Within PW91, hexagonal perovskite VBaS3 is found to have a density of states within about 0.2 eV of the Fermi level of 0.695 states/eV per atom. Zn2SiGeAs4 in No. 7 was studied in LDA, where its volume equals 21.3 Å³/atom. Within WC, Ca2ScSbO6 in I4/m is found to have a mean electron effective mass of 0.61 m_e. MgAl2O4 in R3m (-1.5% biaxial strain in the (0001) plane) was studied in PBE (remark: without LO-TO splitting), where its highest zone-center phonon frequency equals 774 cm-1. Experiment gives unstrained MgAl2O4 (cubic spinel, Fd-3m) a highest zone-centre phonon of 782 cm⁻¹ (single crystal, Raman spectroscopy). Within PBE, a 2D form of BiSbSe3 is found to have a mean electron effective mass of 0.12 m_e. Ge4Si in Imma (-1% biaxial strain in the (010) plane) was studied in PBEsol, where its lattice constant a equals 3.998 Å, its lattice constant b equals 3.939 Å, its lattice constant c equals 27.70 Å, its density equals 4.851 g/cm³, its mean distance to the nearest neighbour equals 2.409 Å and its shortest distance from Ge to its first shell of neighbours equals 2.391 Å. ScSb3Se4Te2 in No. 160 (-1% biaxial strain in the (0001) plane) was studied in LDA, where its energy relative to the unstrained cell equals 1.646 meV/atom and its mean in-plane stress, positive in tension equals -0.997 GPa. Within MACE-MPA-0 (machine-learned potential), Au2PtSnO4 in P-3m1 is found to have a lowest optical phonon at the zone centre (negative if imaginary) of 31.07 cm⁻¹.